Simulation summary

Calculations on B1 rubidium hydride with HSE06+D3 yield an average volume per atom of 24.9 Å³/atom. When it is measured, the volume is 27.50 Å³/atom (diffraction). Calculations on defect chalcopyrite CdGa2S4 in I-4 with rev-vdW-DF2 yield an average volume per atom of 22.6 Å³/atom. When it is measured, the volume is 22.37 Å³/atom (diffraction). Calculations on cubic vanadium(II) oxide with r2SCAN+D4 yield an average volume per atom of 9.6 Å³/atom. Experimentally, it has a volume of 8.74 Å³/atom (diffraction). Calculations on Li3Al2 in R-3m with B3LYP yield an average volume per atom of 16.3 Å³/atom. Calculations on zinc-blende AlAs in F-43m with optB86b-vdW yield an average volume per atom of 23.1 Å³/atom. Measurements on AlAs (F-43m) find a volume of 22.67 Å³/atom (diffraction). With r2SCAN+rVV10, we obtain for Ba3P3O10Cl in Pca21, No. 29 an average volume per atom of 16.4 Å³/atom. In the lab, it shows a volume of 16.64 Å³/atom (293 K, diffraction). With hybrid DFT (HSE06), we obtain for cubic thallium sesquioxide an average volume per atom of 14.7 Å³/atom. Experiment gives it a volume of 14.62 Å³/atom (diffraction). Calculations on NbAu2 in P6/mmm, No. 191 with hybrid DFT (HSE06) yield an average volume per atom of 17.1 Å³/atom. In experiments on it, the volume is 16.89 Å³/atom (diffraction). With optB86b-vdW, we obtain for EuIr2Si2 in I4/mmm, No. 139 an average volume per atom of 17.0 Å³/atom. In the lab, it shows a volume of 16.78 Å³/atom (diffraction). Calculations on copper diphosphide (CuP2) in P21/c, No. 14 with vdW-DF3-opt2 yield an average volume per atom of 16.1 Å³/atom. Measurements on it find a volume of 16.14 Å³/atom (diffraction). With r2SCAN0, we obtain for trigonal strontium digermanide an average volume per atom of 25.1 Å³/atom. Experiment gives it a volume of 25.11 Å³/atom (diffraction). Calculations on Ga4SnS7 in Pc with rVV10 yield an average volume per atom of 23.8 Å³/atom. As measured, it has a volume of 22.91 Å³/atom (293 K, diffraction). With MACE-MPA-0 (a learned potential that was trained on PBE), at its own relaxed structure and not DFT's, we obtain for B2 caesium iodide an average volume per atom of 51.1 Å³/atom. As measured, it has a volume of 47.62 Å³/atom (diffraction). With r2SCAN0, we obtain for pyrite-type nickel disulphide in Pa-3, No. 205 an average volume per atom of 16.0 Å³/atom. When it is measured, the volume is 15.24 Å³/atom (135 K, diffraction). Calculations on potassium tetrathioantimonate (K3SbS4) in Cmc21, No. 36 with DFT-PBEsol yield an average volume per atom of 28.5 Å³/atom. Experiment gives K3SbS4 (Cmc21) a volume of 29.12 Å³/atom (diffraction). Calculations on 1T-PtS2 in P-3m1 with r2SCAN+rVV10 yield an average volume per atom of 18.7 Å³/atom. When PtS2 (P-3m1) is measured, the volume is 18.26 Å³/atom (diffraction). With optB88-vdW, we obtain for niobium(V) bromide (NbBr5) in P-1, No. 2 an average volume per atom of 31.0 Å³/atom. In the lab, it shows a volume of 30.28 Å³/atom (215 K, diffraction). With BLYP, we obtain for pyrochlore KOs2O6 an average volume per atom of 15.1 Å³/atom. When it is measured, the volume is 14.25 Å³/atom (diffraction). With AM05, we obtain for akimotoite (magnesium metasilicate) in R-3, No. 148 an average volume per atom of 8.9 Å³/atom. In experiments on it, the volume is 8.75 Å³/atom (diffraction). Calculations on orthorhombic LuFeO3 with optB86b-vdW yield an average volume per atom of 10.9 Å³/atom. Measurements on LuFeO3 (Pnma) find a volume of 10.94 Å³/atom (diffraction). With r2SCAN+D4, we obtain for Cd4As2Br3 in Pa-3 an average volume per atom of 28.2 Å³/atom. Measurements on it find a volume of 27.95 Å³/atom (150 K, diffraction). With PBE+D3, we obtain for marcasite-type ruthenium diantimonide an average volume per atom of 21.1 Å³/atom. As measured, it has a volume of 21.05 Å³/atom (diffraction). With LAK, we obtain for GdAg2 in I4/mmm, No. 139 an average volume per atom of 23.7 Å³/atom. As measured, it has a volume of 21.84 Å³/atom (diffraction). With DFT-PBE, we obtain for indium orthovanadate (InVO4) in Cmcm, No. 63 an average volume per atom of 14.1 Å³/atom. As measured, InVO4 (Cmcm) has a volume of 13.53 Å³/atom (diffraction). With DFT-PBEsol, we obtain for MoSi2-type Hf2Cu an average volume per atom of 18.1 Å³/atom. When it is measured, the volume is 18.64 Å³/atom (diffraction). With vdW-DF-cx, we obtain for monoclinic copper germanium sulphide in Cc, No. 9 an average volume per atom of 18.2 Å³/atom. With r2SCAN+D3, we obtain for tetragonal bismuthyl chloride in P4/nmm, No. 129 an average volume per atom of 18.6 Å³/atom. As measured, it has a volume of 18.49 Å³/atom (293 K, diffraction). With LAK, we obtain for rock-salt tin monotelluride in Fm-3m, No. 225 an average volume per atom of 34.9 Å³/atom. As measured, SnTe (Fm-3m) has a volume of 31.45 Å³/atom (diffraction). Calculations on Co2Al5 in P63/mmc, No. 194 with revPBE+D3 yield an average volume per atom of 13.1 Å³/atom. In the lab, Co2Al5 (P63/mmc) shows a volume of 13.67 Å³/atom (diffraction). With r2SCAN+U, we obtain for nickel sulphate (NiSO4) in Cmcm, No. 63 an average volume per atom of 10.7 Å³/atom. Experiment gives it a volume of 10.68 Å³/atom (diffraction). With r2SCANh, we obtain for defect chalcopyrite zinc indium telluride an average volume per atom of 34.2 Å³/atom. Calculations on strontium dioxide (SrO2) in I4/mmm, No. 139 with BLYP yield an average volume per atom of 15.0 Å³/atom. Experimentally, it has a volume of 13.76 Å³/atom (diffraction).